Simulation summary

When CsLuSeTe (Pmm2) is calculated with DFT (PBE), the electron effective mass m* is 0.41 m0. We ran r²SCAN+D3(BJ) on Cd2Ge2P3Cl3 (C2/m) (remark: doubtful: it includes the strain energy of another functional's geometry) and found that its formation energy from the elements is -0.34 eV per atom. When Y2ScBN4 (Pmm2) is calculated with WC, the calculated band gap E_g is 0.18 eV. We ran DFT-LDA on ScB7N8 (Pmm2) and found that its D(E) averaged from about 0.4 eV below to about 0.4 eV above E_F is 0.094 states/eV per atom. When GaAs (+1.5% (001) biaxial strain) is calculated with revPBE (remark: without LO-TO splitting), the highest Γ-point phonon frequency is 246 cm-1. Experimentally, unstrained GaAs (F-43m) has a highest zone-centre phonon of 267.5 cm⁻¹ (zone-centre TO phonon). We ran SevenNet-0 (machine-learned potential) on CoCuAl (F-43m) and found that its formation energy from the elements is 0.20 eV per atom. We ran DFT (PBEsol) on MnFeNi2 (Pmmm) (+1.6% (001) biaxial strain) (remark: not the ground state) and found that its D(E) averaged from about 0.2 eV below to about 0.2 eV above E_F is 1.293 states/eV per atom, its ⟨v_F⟩ is 2.253 10⁵ m/s, its electron spin polarization in an energy window around E_F is 38.29 %, its maximum atom-resolved spin moment is 2.321 μ_B, its strain energy E_s is 7.769 meV per atom and its mean in-plane stress σ_∥ (positive = tensile) is 6.513 GPa. When Mn2PI (P3m1) is calculated with DFT (PBE) (remark: not the ground state), the calculated band gap E_g is 0.00 eV. We ran rVV10 on WTaS3Se (P3m1) and found that its average volume per atom is 20.0 Å^3/atom. When HP3-SiS2 (+1.5% biaxial strain in (001), no Poisson relaxation) is calculated with DFT-LDA, the ε(0) is 8.0. When beta-CoAl is calculated with DFT (PBEsol), the unit cell dimension a is 2.823 Å, the ρ is 6.343 g/cm³, the average nearest-neighbor distance ⟨d_NN⟩ is 2.445 Å and the shortest interatomic distance involving Co is 2.445 Å. As measured, it has a = 2.86 Å and a density of 6.04 g/cm³ (cubic, theoretical density). We ran DFT-LDA on Zn5S2SeTe2 (R3m) and found that its formation energy from the elements is -0.54 eV per atom. When TiMoN2 (Cc) is calculated with optB88-vdW (remark: doubtful: it includes the strain energy of another functional's geometry), the formation energy from the elements is -1.24 eV per atom. We ran HSE06 hybrid DFT on SiO2 (C2221) (-4.5% biaxial strain in (100), no Poisson relaxation) and found that its calculated smallest direct gap is 7.618 eV. In experiments on unstrained SiO2 (P42/mnm), the optical gap is 8.75 eV (single crystal, 290 K, optical absorption threshold). When Zr3GeO8 (I-42m) (+2.4% biaxial strain in (001), no Poisson relaxation) is calculated with DFT (PBEsol), the mean in-plane stress σ_∥ (positive = tensile) is 12.46 GPa. When Na2TiCl6 (Fm-3m) is calculated with DFT (PBE) (remark: doubtful), the hole effective mass (harmonic mean over directions) is 1.439 m0. When delafossite PdCoO2 (R-3m) (+2.4% axial strain in the [11-20] direction) is calculated with DFT (PBEsol) (remark: doubtful), the D(E) averaged from about 0.2 eV below to about 0.2 eV above E_F is 0.229 states/eV per atom. When HfZrTiN3 (Imm2) (-2% (001) biaxial strain) is calculated with PET-OMAD-S (machine-learned potential), the average volume per atom is 10.6 Å^3/atom. When ScYN2 (C2/m) is calculated with DFT (PBE), the formation energy from the elements is -1.77 eV per atom. We ran r2SCAN meta-GGA on alpha-Co (-4.5% (0001) biaxial strain) and found that its D(E) averaged from about 0.2 eV below to about 0.2 eV above E_F is 0.808 states/eV per atom, its ⟨v_F⟩ is 3.885 10⁵ m/s, its electron spin polarization in an energy window around E_F is -72.14 % and its maximum atom-resolved spin moment is 1.922 μ_B. When unstrained Co (P63/mmc) is measured, the ordered moment is 1.71 μB (powder, for Co). We ran rSCAN on InGaAl2O6 (R3) (remark: doubtful) and found that its hole effective mass (harmonic mean over directions) is 1.826 m0. When MgCu2SnS4 (I-4) (+1.5% strain along the [001] axis, no transverse cell relaxation) is calculated with PBE+D3(BJ), the electron effective mass m* is 0.12 m0. We ran DFT-LDA on FeCoPtNi (Pmmm) and found that its D(E) averaged from about 0.2 eV below to about 0.2 eV above E_F is 0.755 states/eV per atom, its electron spin polarization in an energy window around E_F is -30.72 % and its maximum atom-resolved spin moment is 2.807 μ_B. We ran DFT (PBEsol) on SrMn2BiO6 (I4mm) (spin-restricted) and found that its average volume per atom is 10.9 Å^3/atom. We ran rSCAN on K2BrI (P4/mmm) (+2.25% shear strain between [100] and [001]) and found that its calculated smallest direct gap is 3.950 eV. We ran PET-OMAD-S (machine-learned potential) on InAl5P6 (Cm) and found that its min. optical phonon freq. at Γ (imag. as negative) is 62.04 cm-1. We ran DFT (PBEsol) on beta-Si3N4 (P63/m) (remark: without LO-TO splitting) and found that its highest Γ-point phonon frequency is 1043 cm-1. Experimentally, it has a highest zone-centre phonon of 1047 cm⁻¹ (Raman). When Sn2SSe (R-3m) is calculated with DFT (PBEsol) (remark: without LO-TO splitting), the highest Γ-point phonon frequency is 181 cm-1. When BAlAsSb (R3m) is calculated with PET-OMAD-S (machine-learned potential), the average volume per atom is 20.5 Å^3/atom. We ran rVV10 on L10 PdZn (P4/mmm) (+1.6% uniaxial strain along [001]) and found that its min. optical phonon freq. at Γ (imag. as negative) is 155.5 cm-1. When B2 RuTi (Pm-3m) is calculated with MACE-MPA-0 (machine-learned potential), the Hill shear modulus is 101.9 GPa, the isotropic Young's modulus in the Voigt–Reuss–Hill (VRH) scheme is 266.7 GPa, the elastic modulus C11 is 418.4 GPa, the elastic modulus C12 is 138.4 GPa, the elastic modulus C44 is 82.26 GPa and the VRH Poisson's ratio is 0.308. We ran DFT (PBE) on Pd3HgCd3Sn (Pm) (-2% (100) biaxial strain) (remark: doubtful) and found that its strain energy E_s is 7.317 meV per atom.